Within r²SCAN+rVV10, Rb2Au3Zn3 (P3m1) is found to have an energy of formation of -0.21 eV/atom. Within rev-vdW-DF2, SrSbSeF (C2/m, no. 12) is found to have an energy of formation of -2.09 eV/atom. NaLiF2 (R3m, no. 160) was studied in r²SCAN+rVV10, where its energy of formation equals -2.96 eV/atom. CuBe2Ta3N3 (P3m1, no. 156) was studied in r2SCAN, where its energy of formation equals -0.72 eV/atom. Within r2SCAN, Th2Ir3Al9 (Cmcm) is found to have an energy of formation of -0.90 eV/atom. LiAu(OH)2 (Ibam) was studied in r²SCAN+D4, where its energy of formation equals -1.07 eV/atom. silver thiophosphate (Pmn21, no. 31) was studied in r2SCAN, where its energy of formation equals -0.27 eV/atom. Within r²SCAN+rVV10, In4Sn (I4/m, no. 87) is found to have an energy of formation of 0.04 eV/atom. La3B2N4 (Immm) was studied in r²SCAN+rVV10, where its energy of formation equals -1.57 eV/atom. Within r²SCAN+rVV10, Tl2BaSnTe4 (I-42m, no. 121) is found to have an energy of formation of -0.77 eV/atom. Within r²SCAN+rVV10, Na4TiS4 (Pnma, no. 62) is found to have an energy of formation of -1.43 eV/atom. ammonia gallane (P21/m, no. 11) was studied in HSE06+D3, where its energy of formation equals -0.17 eV/atom. Within r²SCAN+rVV10, xenotime-type lutetium phosphate is found to have an energy of formation of -3.32 eV/atom. When it is measured, the formation enthalpy is -1956 kJ/mol (powder, 298.15 K, oxide-melt solution calorimetry). tin arsenide (Pm-3m, no. 221) was studied in r2SCAN, where its energy of formation equals 0.32 eV/atom. Within HSE06+D3, Tl2O (P-3m1) is found to have an energy of formation of -0.48 eV/atom. As measured, Tl2O (R-3m) has a formation enthalpy of -0.6174 eV/atom (298 K). Within vdW-DF-cx, alpha-zirconium nitride iodide (Pmmn, no. 59) is found to have an energy of formation of -1.51 eV/atom. Mg3BN3 (P63/mmc) was studied in r2SCAN, where its energy of formation equals -1.04 eV/atom. Ta2NbO3 (P4/mmm, no. 123) was studied in r2SCAN, where its energy of formation equals -2.18 eV/atom. Within r2SCAN, PtSnSe (Pca21, no. 29) is found to have an energy of formation of -0.64 eV/atom. Li3MgPb4 (Im-3m, no. 229) was studied in r2SCAN, where its energy of formation equals -0.26 eV/atom. Pt2Pb (I-42d, no. 122) was studied in r²SCAN+rVV10, where its energy of formation equals -0.19 eV/atom. Within r²SCAN+rVV10, Ta3O7F (P2/m) is found to have an energy of formation of -3.16 eV/atom. Within vdW-DF-cx, Bi3TeI (R3m, no. 160) is found to have an energy of formation of -0.17 eV/atom. NaTlTeO3 (P31) was studied in r²SCAN+rVV10, where its energy of formation equals -1.27 eV/atom. Within rev-vdW-DF2, Hg3SiF6 (P2/m) is found to have an energy of formation of -2.11 eV/atom. Within r2SCAN, ScAl(BO3)2 (R-3, no. 148) is found to have an energy of formation of -3.12 eV/atom. NaSrCoH6 (F-43m) was studied in r2SCAN, where its energy of formation equals -0.48 eV/atom. Within r²SCAN+rVV10, BaSrZnWO6 (F-43m, no. 216) is found to have an energy of formation of -2.76 eV/atom. BaSb8 (P4/mmm) was studied in r²SCAN+rVV10, where its energy of formation equals -0.17 eV/atom. Within r²SCAN+rVV10, ZnScGaO4 (R3m) is found to have an energy of formation of -2.63 eV/atom. PuBr3-type neodymium bromide was studied in r²SCAN+rVV10, where its energy of formation equals -2.18 eV/atom. Measurements on it find a formation enthalpy of -873 kJ/mol. Be2ThTe2Se2 (Cccm, no. 66) was studied in r2SCAN, where its energy of formation equals -1.01 eV/atom.